Calculated properties

tetragonal Nb2O5 (niobia) in I4/mmm, #139 by LDA → volume 18.5 Å³ per atom [experiment: Nb2O5 (C2/c): volume = 11.91 Å³/atom (diffraction)]
rhombohedral NaLuS2 (sodium lutetium sulfide) in R-3m, #166, +4.5% uniaxial strain along [1-100] by PBEsol → volume 21.7 Å³ per atom [experiment: unstrained NaLuS2 (R-3m): volume = 21.69 Å³/atom (300 K, diffraction)]
monoclinic ordered Ga0.75Al0.25P0.75As0.25 in Cm, #8, -1.5% uniaxial strain along [010] by PBEsol → volume 20.6 Å³ per atom
cubic CoPdSi in F-43m, #216 by PBEsol → volume 13.5 Å³ per atom
cubic CuZr in Pm-3m, #221, +3% biaxial strain in the (111) plane by PBE → volume 18.1 Å³ per atom
In2PAs in I-42d, +1.5% uniaxial strain along [001] by r2SCAN+D4 → volume 26.9 Å³ per atom
orthorhombic CaAg in Cmcm, #63, +0.5% biaxial strain in the (001) plane by PBE → volume 27.5 Å³ per atom [experiment: unstrained CaAg (Cmcm): volume = 27.22 Å³/atom (diffraction)]
rhombohedral Y3AlO6 in R3, #146 by PBEsol → volume 12.5 Å³ per atom
α-titanium by revPBE → volume 17.8 Å³ per atom [experiment: volume = 17.64 Å³/atom (diffraction)]
PbGeS2 in Pmc21, -1% uniaxial strain along [100] by optB88-vdW → volume 24.9 Å³ per atom
orthorhombic Pb2InVO6 in Pmm2, #25, +2% biaxial strain in the (001) plane by LDA → volume 14.1 Å³ per atom
orthorhombic MgHfTiO5 in Amm2, #38, -2.4% uniaxial strain along [001] by PBEsol → volume 12.1 Å³ per atom